Simulation summary

AgAsPb in P42/mmc, tetragonal was studied in DFT-PBEsol, where its volume per atom equals 27.4 A^3/atom.

Within DFT-r2SCAN, Mg6AgSb in Amm2 is found to have a volume per atom of 21.9 A^3/atom.

LiIO3 in P63 (+1% uniaxial strain along [0001]) was studied in DFT-HSE06, where its calculated bandgap equals 4.67 eV. Experimentally, unstrained LiIO3 (P63) has a band gap of 4.0 eV (room-temperature experimental gap).

Within DFT-PBEsol, CuIr in P4/mmm is found to have a density of 16.45 g/cm3, a nearest-neighbor distance averaged over all atoms of 2.623 angstrom, an a of 2.654 angstrom, a lattice parameter c of 3.665 angstrom and an average of the 12 shortest interatomic distances from the Cu site of 2.633 angstrom.

Al3IrNiPt in P4mm, tetragonal was studied in DFT-PBEsol, where its a equals 2.936 angstrom, its lattice parameter c equals 9.157 angstrom, its density equals 11.08 g/cm3 and its nearest-neighbor distance averaged over all atoms equals 2.549 angstrom.

Cs2TlNiF6 in Fm-3m was studied in DFT-HSE06, where its calculated bandgap equals 0.00 eV.

Within PET-MAD-S 1.6 (machine-learned potential), InGaSb2 in R-3m is found to have a volume per atom of 25.8 A^3/atom.

K2NiF4-type Ca2GeO4 in I4/mmm (at 10 GPa) was studied in DFT-PBE, where its calculated bandgap equals 3.72 eV.